## CsH₂I in Pmmn, #59
PBEsol+D3(BJ) results
volume per atom: 27 Å³/atom

## fct CoPt, +2.4% uniaxial strain along [110]
BEEF-vdW results
magnetization M: 1.2 μB per atom
experiment: unstrained CoPt (P4/mmm): net moment 1.2 μB/atom

## CsLiHgTe2 in I-4m2
DD-r²SCANH results
calculated E_g: 1.7 eV

## Cu₂Ga₂S₃Te in C2, #5
GGA-PBEsol results
volume per atom: 20 Å³/atom

## Cu₃O₂Rb in P3̄m1, #164
HSE results
calculated E_g: 2.8 eV

## Sc2In3AlN6 in C2/m
GGA-PBEsol results
static k value: 43

## ordered CrSn₀.₅Ge₁.₅ in Amm2, #38
HSE results
E_form: 0.5 eV/atom

## CsBrF2 in Pnnm
HSE results
calculated E_g (direct): 5.252 eV